rVV10 gives a sheet of PtTeSe4 (C2/m) (1 layer) a formation energy from the elements of 0.00 eV per atom. r2SCAN gives VS (Pnma) a volume of 13.5 Å³/atom. As measured, it has a volume of 14.11 Å³/atom (diffraction). r2SCAN predicts that Zn2HgMgTeSe3 (Cm) has a formation energy from the elements of -0.76 eV per atom. HSE06+D3 gives a sheet of Sb2STe2 (P2/m) (3 layers) a calculated lowest direct bandgap of 0.585 eV. HSE06 predicts that a (100)-oriented Cu4Mg2Ca surface (I4/mcm) (film thickness 7.7 Å) (remark: doubtful) has an electronic density of states near the Fermi level (within about 0.2 eV) of 0.268 states/eV per atom. optB88-vdW predicts that a neutral Pd vacancy (site 3 of 3) in AlGa3Pd4La2 (P-4m2) (30-atom supercell, referenced to the pure elements) (remark: doubtful: it includes the strain energy of another functional's geometry) has a formation enthalpy of 1.95 eV. r2SCAN predicts that wolframite-type magnesium molybdate has an a of 4.690 Å, a b-axis length of 5.700 Å and a lattice parameter c of 4.885 Å. HSE06 gives neutral C on the Si site (3-fold site) in GeSi4C5 (C2) (supercell of 40 atoms) a calculated max. energy gap near EF of 1.615 eV and a calculated occupied-unoccupied gap of 1.615 eV.